Simulation summary

## Sr3Ga3SbSi2O14 (space group P321), F on O's site, site 2d at 1/3 2/3 0.78, in the growth that favours it most
r2SCAN with HSE06 band edges results
defect formation energy of the +1 charge state for E_F at the valence band edge: -2.51 eV
defect formation energy of the -1 charge state for E_F at the valence band edge: 7.26 eV

## hexagonal La2O3 (space group P-3m1), Al on La's site next to Al on La's site
DFT-HSE06 results
remark: some electrons of Al_La–Al_La(-2) may be the host's own
(2-/0) CTL above the VBM: 4.97 eV
(2-/0) CTL below the CBM: 0.34 eV

## (1 1 -1)-oriented Ca2(O2)F2 surface (space group #12), terminated by F over O, from the bulk band edges
DFT-r2SCAN results
ionisation energy: 5.43 eV

## dibismuth trimolybdenum dodecaoxide (Bi2Mo3O12) (space group #14)
DFT-r2SCAN results
volume: 14.1 Å³/atom
expt.: volume 13.99 Å³/atom (diffraction)

## (1 0 2)-oriented Sc2GeS4 surface (space group #62), terminated by Ge over 2 S, from the bulk band edges
DFT-r2SCAN results
electron affinity: 4.63 eV

## CuPdF5 (space group #15)
r2SCAN+rVV10 results
J_s: 0.27 T
spin polarization at the Fermi level: -100 %

## (1 1 0)-oriented stannite-type Cu2CdSnTe4 surface, terminated by Cu2Te2 over CdSnTe2
r2SCAN+rVV10 results
work function: 5.27 eV

## rock-salt zirconium(III) nitride, He_i migration
DFT-r2SCAN results
migration barrier for 3D percolation: 1.05 eV

## m-hafnium(IV) oxide, lutetium–vacancy defect pair (LuHf–VO)
PBE0 results
remark: at or just beyond a band edge in HSE06
(3-/2-) CTL above the VBM: 6.19 eV
(3-/2-) CTL below the CBM: 0.26 eV

## La4Sb3 (space group I-43d), (110) surface, ending in half a plane of Sb over La
r2SCAN+rVV10 results
work function: 3.28 eV

## (1 0 0)-oriented B1 scandium(III) nitride surface, terminated by ScN over ScN, from the bulk band edges
DFT-HSE06 results
electron affinity: 3.18 eV

## CdIn4As4Se (space group R3m), Y on Cd's site
DFT-HSE06 results
(0/+) CTL above the VBM: 0.43 eV
(0/+) CTL below the CBM: 0.00 eV

## Sr3Al3Ge2SbO14 (space group #150), arsenic-for-germanium substitution (AsGe)
r2SCAN with HSE06 band edges results
(-/+) CTL above the VBM: 4.08 eV
(-/+) CTL below the CBM: 1.38 eV

## Ca2Sb2S5 (space group #14), antimony-on-calcium antisite defect (SbCa), at (0.11, 0.22, 0.31) on a 4e lattice site
r2SCAN+rVV10 with HSE06 band edges results
(0/+) CTL above the VBM: 1.58 eV
(0/+) CTL below the CBM: 0.56 eV
(-/0) CTL above the VBM: 1.65 eV
(-/0) CTL below the CBM: 0.49 eV
(3-/-) CTL above the VBM: 2.03 eV
(3-/-) CTL below the CBM: 0.11 eV

## CsY(SeO4)2 (space group #164)
r2SCAN with HSE06 band edges results
remark: only lower bounds; The perfect crystal gains by a distortion that a defect or a carrier set off in another calculation, so it is probably unstable at 0 K, and these numbers are for the undistorted form
p-type pinning energy E_pin(p) − E_VBM: 1.78 eV

## magnesium metavanadate (MgV2O6) (space group #15), (1 0 0) face, terminated by O over O, V and O, from the bulk band edges
DFT-HSE06 results
electron affinity: 6.07 eV

## ordered W0.25Mo0.75Se2 (space group #187), Mo–W antisite pair, charge: 0
r2SCAN+rVV10 results
formation energy of a pair of neighbouring anti-site defects: -0.03 eV

## cubic perovskite caesium calcium fluoride (space group #221), calcium-on-cesium antisite defect (CaCs)
r2SCAN with HSE06 band edges results
unpaired-spin count for q = +1: 0.00
unpaired-spin count for q = 0: 1
unpaired-spin count for q = -1: 0.00

## CaZnFe(AsO4)2(O2) (space group P-1), (010) surface, ending in O over Fe (out of CaFe) and O, from the bulk band edges
r2SCAN+U results
ionisation energy: 7.46 eV

## bismuth(III) selenite (Bi2(SeO3)3) (space group #14), bismuth self-interstitial (Bi_i)
r2SCAN with HSE06 band edges results
remark: further charges may be stable
zero-phonon transition energy for electron capture by the q = 0 defect: 2.41 eV
d_FC (electron capture, initial charge state 0): 1.55 eV
emission maximum assuming radiative electron capture by a center of charge 0: 0.86 eV
full width at half maximum of the emission band at room temperature for electron capture at charge 0: 0.69 eV

## (0 1 0)-oriented NbPSe surface (space group #71), terminated by P over Nb2Se2
DFT-r2SCAN results
mean in-plane tensile surface stress: 2.9 N/m

## lead monoselenide (PbSe) (space group #63), lead-site vacancy (VPb), in the growth limit that most favours this defect
r2SCAN+rVV10 with HSE06 band edges results
remark: further charges may be stable
defect formation energy E^f for a mid-gap Fermi level: 0.27 eV

## YNb0.25Ta0.75O4 (space group #15), configurationally random alloy
DFT-HSE06 results
theoretical SOC-corrected band gap: 5.38 eV
theoretical minimum direct band gap: 5.73 eV
theoretical E_g bowing factor: 1.36 eV

## C40 niobium disilicide (space group #180), Ni at infinite dilution
DFT-r2SCAN results
remark: it replaces Si
solution energy at the solubility limit: 1.80 eV
misfit volume ΔV: 0.1 Å³ per solute atom